Crystal, Symmetry, System, measured, Method, Remark, Result
defect chalcopyrite manganese thiogallate, -, -, -, DFT (r2SCAN), without LO-TO splitting, ω_max(Γ) 356 cm^-1
monoclinic lead tetragermanate, #5, electrons, -, r2SCAN with spin–orbit coupling, -, thermopower S with 1e+18 carriers/cm³ at 900 K -758 μV K⁻¹; thermopower S with 1e+19 carriers/cm³ at 900 K -560 μV K⁻¹; thermopower S with 1e+20 carriers/cm³ at 900 K -361 μV K⁻¹; thermopower S with 1e+21 carriers/cm³ at 900 K -162 μV K⁻¹
monoclinic Sm2OS2, #14, absolute temperature 300 K, -, DFT (r2SCAN), -, κ_lat 3.5 W m-1 K-1; phonon thermal conductivity of the isotopically pure crystal 3.6 W m-1 K-1; lattice thermal conductivity including grain-boundary scattering (100 nm grains) 2.4 W m-1 K-1; thermal diffusivity of the lattice 2.0 mm²/s; volumetric specific heat at constant volume 1.80 MJ/(m³ K); heat-capacity-weighted anharmonic phonon linewidth as a percentage of frequency 1.6
orthorhombic EuIBr, #62, -, "volume = 32.41 Å³/atom (293 K, diffraction)", r2SCAN+rVV10, -, cell volume per atom 32 Å3/atom